DFT results

## magnesium silicide (Mg2Si) (No. 225), +1% [111] uniaxial strain
r2SCAN results
calculated band gap: 0.42 eV
experiment: unstrained Mg2Si (antifluorite, Fm-3m): band gap = 0.77 eV (0 K)

## HfMoS3Te (No. 156), pressurized to 4 GPa
r2SCAN results
calculated band gap: 0.00 eV

## GaAl2As2Sb (No. 44), +3.6% (010) biaxial strain
LDA (VWN) results
calculated band gap: 0.40 eV

## VNbAs2P2 (No. 8), cell parameters taken from TaNbAs2P2
HSE06 results
calculated band gap: 0.00 eV

## dipotassium disulfide (KS) (No. 194)
r2SCAN+D3(BJ) results
calculated band gap: 1.97 eV

## Sr2ZnO3 (No. 71), cell parameters taken from Ca2ZnO3
GW (G0W0 from r2SCAN) results
calculated band gap: 4.91 eV

## CuGeP2 (No. 122), +2% (001) biaxial strain
HSE12 results
calculated band gap: 0.00 eV

## Li2AlH5 (No. 123)
HSE06 results
calculated band gap: 2.36 eV

## MgCdSSe (No. 156)
DD-PBE0 results
calculated band gap: 2.57 eV

## ZrFe2Si2 (No. 139)
PBEsol+DMFT results
calculated band gap: 0.00 eV

## La6P2Se3S (C2)
HSEsol results
calculated band gap: 0.00 eV

## strontium orthostannate (Sr2SnO4) (No. 64)
PBEsol+D3(BJ) results
calculated band gap: 3.02 eV
experiment: optical gap = 4.6 eV (roughly, at an unstated temperature, by optical absorption)

## CaPAs (No. 11)
HSEsol results
calculated band gap: 0.00 eV

## LaCoSn5 (No. 123)
optB86b-vdW results
calculated band gap: 0.00 eV

## K3H2F (No. 164)
LDA results
calculated band gap: 3.28 eV

## InAl3P4 (No. 115), pressurized to 0.5 GPa
PBE0-1/3 results
calculated band gap: 3.33 eV

## TaCoGe (No. 129)
r2SCAN-L results
calculated band gap: 0.00 eV

## Cu2MnSiSe4 (No. 121), +1.6% (001) biaxial strain
LDA results
calculated band gap: 0.26 eV

## Hg4CdSe2Te3 (Imm2), +1% biaxial strain in the (010) plane
r2SCAN results
calculated band gap: 0.00 eV

## SrMo2O4 (No. 141)
HSE06 results
calculated band gap: 2.43 eV

## rock salt cadmium sulfide (No. 225), [111] axis strained by +1%, remaining dimensions unchanged
PBEsol+D3 results
remark: doubtful: the gap is so narrow that the bands may be crossed or inverted
calculated band gap: 0.10 eV
experiment: unstrained CdS (P63mc): band gap = 2.4 eV (295 K)

## Ni5Al3 (No. 65), +1% (010) biaxial strain
r2SCAN results
calculated band gap: 0.00 eV

## wurtzite mercury sulfide
r2SCANh results
calculated band gap: 0.38 eV
experiment: HgS (trigonal): band gap = 2.0 eV (approximate value)

## GaAl2As3 (No. 71)
HSE06 results
calculated band gap: 0.00 eV

## Nb4Mo (No. 87)
HSEsol results
calculated band gap: 0.00 eV

## Rb2CdF2Cl2 (No. 139)
DD-RSH-CAM+SOC results
calculated band gap: 8.03 eV

## Cs2AgCl7 (I4/mmm)
HSE06 results
calculated band gap: 1.75 eV

## Be2Zn3CdSe2Te4 (C2)
r2SCAN+SOC results
calculated band gap: 1.57 eV

## NiSc2O (No. 160)
PBEsol+DMFT results
calculated band gap: 0.00 eV

## RbGaO2 (I-42d)
HSEsol results
calculated band gap: 4.88 eV

## strontium hafnate (SrHfO3) (No. 167), cell parameters taken from SrTiO3
DD-RSH-CAM results
calculated band gap: 7.40 eV
experiment: unstrained SrHfO3 (cubic perovskite, Pm-3m): band gap = 6.1 eV

## Ba2LaRuO6 (No. 148)
HISS results
remark: not the ground state
calculated band gap: 3.22 eV